Simulation summary

Calculations on KSi2P3 in C2/c (r2SCAN-optimized structure) with LC-ωPBE yield a theoretical E_gap of 6.2 eV. With r2SCAN+D4, we obtain for uvarovite garnet Ca3Cr2Si3O12 a theoretical E_gap of 3.4 eV. Calculations on LiZnN in F-43m with HSEsol yield a theoretical E_gap of 2.0 eV. As measured, LiZnN (F-43m) has a band gap of 1.91 eV (at an unstated temperature). Calculations on rock-salt AgCl in Fm-3m (on the r2SCAN structure) with CAM-B3LYP yield a theoretical E_gap of 5.3 eV. When AgCl (Fm-3m) is measured, the band gap is 3.3 eV (rock-salt, indirect). With HSEsol, we obtain for Hg3AsS4Br in P6_3mc a theoretical E_gap of 2.4 eV. In experiments on Hg3AsS4Br (P63mc), the band gap is 2.43 eV (optical absorption). With PBE0, we obtain for Cs3Bi2I6Cl3 in P-3m1 a theoretical E_gap of 3.5 eV. When Cs3Bi2I6Cl3 (P-3m1) is measured, the band gap is 2.07 eV. With G0W0 from HSE06, we obtain for SrAl2O4 in P21 (on the r2SCAN structure) a theoretical E_gap of 7.8 eV. In the lab, SrAl2O4 (P21) shows a band gap of 6.5 eV. With G0W0 from r2SCAN, we obtain for Mg2Pb in Fm-3m (on the r2SCAN structure) a theoretical E_gap of 0.4 eV. With optB86b-vdW, we obtain for KPb2Cl5 in P21/c (remark: it relaxed far from the starting structure) a theoretical E_gap of 3.6 eV. Experiment gives it a band gap of 4.79 eV (monoclinic). Calculations on perovskite PrScO3 with r2SCAN+D3 (remark: 4f levels left out) yield a theoretical E_gap of 4.9 eV. In the lab, it shows a band gap of 4.74 eV. With G0W0 from HSE06, we obtain for AgAlTe2 in I-42d (on the r2SCAN+rVV10 structure) a theoretical E_gap of 2.5 eV. In the lab, it shows a band gap of 2.27 eV. Calculations on trippkeite (CuAs2O4) with PBE0 yield a theoretical E_gap of 4.2 eV.